Calculations on La6RhO12 in R-3 with r²SCAN yield a square root of the per-axis mean-square displacement (MSD) of La at 298 K of 0.074 Å, a square root of the per-axis mean-square displacement (MSD) of Rh at 298 K of 0.062 Å and a square root of the per-axis mean-square displacement (MSD) of O at 298 K of 0.090 Å.
With r2SCAN+U, we obtain for BaCr2La2O7 in I4/mmm an rms thermal displacement of O atoms parallel to c at 298 K of 0.079 Å and an rms displacement of O perpendicular to c at 298 K of 0.085 Å.
Calculations on Cu2HfIn in Fm-3m with r²SCAN yield a ħΩ_p of 5.6 eV, an rms Fermi velocity of 0.80 ×10⁶ m/s, a N(E_F) for both spins of 0.30 per eV per atom, an electron-phonon interaction constant λ_el-ph of 0.30, a λ_tr of 0.34 and a phonon energy ħω where cumulative λ_tr(ω) reaches λ_tr/2 of 10 meV.
With HSE06 + SOC, we obtain for holes in RuC4O4 (ruthenium tetracarbonyl) in Ibam a thermopower at 900 K for a doping level of 1e+18 cm⁻³ of 757 μV K⁻¹, a thermopower at 900 K for a doping level of 1e+19 cm⁻³ of 558 μV K⁻¹, a thermopower at 900 K for a doping level of 1e+20 cm⁻³ of 360 μV K⁻¹ and a thermopower at 900 K for a doping level of 1e+21 cm⁻³ of 158 μV K⁻¹.
Calculations on Ba3MgO9Pt2 in P-3m1 with r²SCAN yield a vibrational free energy at 50 K of 52 meV atom⁻¹, a vibrational free energy at 100 K of 50 meV atom⁻¹, a vibrational free energy at 200 K of 37 meV atom⁻¹, a vibrational free energy at 298 K of 15 meV atom⁻¹, a vibrational free energy at 600 K of -89 meV atom⁻¹ and a vibrational free energy at 1000 K of -285 meV atom⁻¹.
Calculations on Mg2ZnTe3 in Cc with r2SCAN+rVV10 and r2SCAN (remark: signs depend on the cell's orientation) yield a piezoelectric tensor component e11 of 0.07 C m⁻², a piezoelectric tensor component e12 of -0.08 C m⁻², a piezoelectric tensor component e13 of 0.00 C m⁻², a piezoelectric tensor component e15 of 0.05 C m⁻², a piezoelectric tensor component e24 of 0.05 C m⁻² and a piezoelectric tensor component e26 of -0.07 C m⁻².
With r²SCAN, we obtain for Ga2MoO6 in P42/mnm (remark: without LO-TO splitting) a highest-frequency Γ mode without LO–TO splitting of 842 1/cm.
Calculations on Ca2MgPd2 in Immm with r²SCAN yield a resistivity ρ_a at T = 300 K of 6.2 μΩ·cm, a resistivity ρ_b at T = 300 K of 7.2 μΩ·cm and an electrical resistivity along the c axis at 300 K of 9.0 μΩ·cm.
Calculations on γ-anhydrous calcium sulfate in P6222 with r²SCAN yield a maximum polar LO phonon wavenumber of 1231 1/cm.
Calculations on Ba2CuO2Se in P4/mmm with r²SCAN yield a square root of the per-axis mean-square displacement (MSD) of Ba at 298 K of 0.086 Å, a square root of the per-axis mean-square displacement (MSD) of Cu at 298 K of 0.079 Å, a square root of the per-axis mean-square displacement (MSD) of O at 298 K of 0.092 Å and a square root of the per-axis mean-square displacement (MSD) of Se at 298 K of 0.098 Å.
Calculations on Cu2Cr3TiS8 in R-3m (at 300 K) with r²SCAN yield a median free path ℓ of the phonons that carry heat of 190 nm, a median group velocity of heat-carrying phonons of 3.1 km/s and a median τ of heat-carrying phonons of 43 ps.
Calculations on Ba5O14V5 in C2/m with PBEsol+U (remark: has imaginary modes) yield an ε_inf of 10.1, a refractive index of 3.18, a birefringence δ of 0.445, a reflectance R (hν < E_g) of 0.272, an electronic polarisability of 61.5 Å³ per formula unit and a maximum polar LO phonon wavenumber of 906 1/cm.
With r²SCAN, we obtain for ordered ZnW0.5Mo0.5N2 in P-6m2 an elastic tensor component C11 of 559 GPa, an elastic tensor component C12 of 206 GPa, an elastic tensor component C13 of 130 GPa, an elastic tensor component C33 of 508 GPa and an elastic tensor component C44 of 66.3 GPa.
With r²SCAN, we obtain for CaAl2GeO6 in C2/c (remark: has imaginary modes) an ε_inf of 2.89, a refractive index of 1.70, a birefringence δ of 0.052, a reflectance R (hν < E_g) of 0.067, an electronic polarisability of 11.3 Å³ per formula unit and a maximum polar LO phonon wavenumber of 928 1/cm.
Experiment gives Cu(NO3)2 (Pmn21) a volume of 12.92 Å³/atom (diffraction). With r²SCAN, we obtain for Cu(NO3)2 in Pmn21 a volume of 13.1 Å3/atom.
With r²SCAN, we obtain for C15 LaMg2 in Fd-3m a (1/ρ)(dρ/dT) at 300 K of 0.34 % per K, an electrical resistivity at 77 K of 11 μΩ·cm, an electrical resistivity ρ at 300 K of a 8 nm wire oriented along the most favourable of the three axes of 75 μΩ·cm, an electronic mean free path λ at T = 300 K weighted by contribution to the current of 3.7 nm, a Drude relaxation time at 300 K of 7.7 fs and a Wiedemann–Franz estimate of κ_e at T = 300 K of 14 W/m-K.
With r²SCAN, we obtain for cubic trihafnium tetranitride in I-43d an average vibrational frequency of the hafnium atoms of 154 1/cm and an average vibrational frequency of the nitrogen atoms of 519 1/cm.
Calculations on K3LiIrO4 in C2/c with r²SCAN yield a phonon cut-off frequency ν_max of 716 1/cm, a mean phonon frequency of 285 1/cm, a Θ_D from the first moment of the phonon DOS of 547 K, a largest frequency gap in the phonon band structure of 48 1/cm, an energy of zero-point lattice vibrations of 53.0 meV atom⁻¹ and an isochoric specific heat capacity (298 K) of 0.486 kJ/(kg K).
With r2SCAN + SOC, we obtain for holes in AgGaSeTe in I212121 (remark: The undoped crystal's own electrons and holes change the coefficient by 10 μV/K or more up to 10¹⁸ per cm³ at 900 K, and the second set's often at heavier doping and lower temperature too. Those values hang on the gap, and on giving electrons and holes the same relaxation time. r2SCAN usually makes a gap too narrow. HSE06 gives these bands a gap of 1.18 eV) a thermopower at 600 K for a doping level of 1e+18 cm⁻³ of 572 μV K⁻¹, a thermopower at 600 K for a doping level of 1e+19 cm⁻³ of 379 μV K⁻¹, a thermopower at 600 K for a doping level of 1e+20 cm⁻³ of 207 μV K⁻¹ and a thermopower at 600 K for a doping level of 1e+21 cm⁻³ of 87 μV K⁻¹.
With r2SCAN+U, we obtain for As2CoO4 in P42/m an average on-site force constant of Co of 198 N/m, an average on-site force constant of As of 353 N/m and an average on-site force constant of O of 212 N/m.
Calculations on CdO2Zn in Pmn21 with HSE yield an ε_inf of 4.37, a refractive index of 2.09, a birefringence δ of 0.044, a reflectance R (hν < E_g) of 0.124 and an electronic polarisability of 6.96 Å³ per formula unit.
Calculations on Ag3VSeS3 in R3m with r2SCAN+rVV10 yield a volume of 26.4 Å3/atom.
Calculations on holes in B3 aluminium antimonide with HSE06 + SOC yield a thermopower at 900 K for a doping level of 1e+18 cm⁻³ of 594 μV K⁻¹, a thermopower at 900 K for a doping level of 1e+19 cm⁻³ of 397 μV K⁻¹, a thermopower at 900 K for a doping level of 1e+20 cm⁻³ of 212 μV K⁻¹ and a thermopower at 900 K for a doping level of 1e+21 cm⁻³ of 87 μV K⁻¹.
Calculations on O20Sn9Ti in C2/m with r²SCAN yield an average LO phonon energy of 73 meV.
Calculations on ordered Mg0.5Hg0.5Te in R3m with HSE06 + SOC yield a thermoelectric power of the undoped crystal at 600 K with density-of-states scattering of -625 μV K⁻¹ and a thermoelectric power of the undoped crystal at 900 K with density-of-states scattering of -416 μV K⁻¹.
With r2SCAN+U and PBEsol+U, we obtain for Bi2CoMnO6 in C2/c a ν of the strongest IR band of 401 1/cm, a band strength A of the most intense IR absorption of 1039 km/mol, a sum of IR intensities of 10474 km/mol and a maximum polar LO phonon wavenumber of 626 1/cm.
Calculations on Ag2S3SnTeZn in Cm with r2SCAN+rVV10 yield an average on-site force constant of Ag of 50 N/m, an average on-site force constant of Zn of 94 N/m, an average on-site force constant of Sn of 195 N/m, an average on-site force constant of Te of 114 N/m and an average on-site force constant of S of 130 N/m.
With r2SCAN + SOC, we obtain for holes in Lu2O4 in C2/m a thermopower at 900 K for a doping level of 1e+18 cm⁻³ of 829 μV K⁻¹, a thermopower at 900 K for a doping level of 1e+19 cm⁻³ of 630 μV K⁻¹, a thermopower at 900 K for a doping level of 1e+20 cm⁻³ of 433 μV K⁻¹ and a thermopower at 900 K for a doping level of 1e+21 cm⁻³ of 244 μV K⁻¹.
Calculations on ordered AlSb0.5As0.5 in P-4m2 with r2SCAN+rVV10 and r2SCAN yield a Fröhlich coupling constant α for electrons of 0.128, a binding energy of the electron polaron of 5.8 meV, an electron polaron effective mass of 0.20 m0, a Fröhlich coupling constant α for holes of 0.181, a hole-polaron binding energy E_b of 8.2 meV and a polaron effective mass m_p* (holes) of 0.35 m0.
With HSE06 + SOC, we obtain for SbSeI in Pnma an intrinsic carrier concentration at 900 K of 4.3e+15 cm⁻³.
With r2SCAN+rVV10, we obtain for Cu2CdGeTe2Se2 in Fmm2 a dω_max/dP of 5.9 cm-1/GPa, a Grüneisen constant of the highest-frequency vibration of 1.42, a lowest mode gamma of vibrations at 50 cm-1 or higher of -0.2 and an elastic bulk modulus of 60 GPa.
Calculations on BiF7Sr in P21/m with r²SCAN yield a phonon cut-off frequency ν_max of 574 1/cm, a highest longitudinal-optic mode frequency at the Brillouin zone centre of 574 1/cm, a mean phonon frequency of 260 1/cm, a Θ_D from the first moment of the phonon DOS of 498 K, a largest frequency gap in the phonon band structure of 66 1/cm and an energy of zero-point lattice vibrations of 48.3 meV atom⁻¹.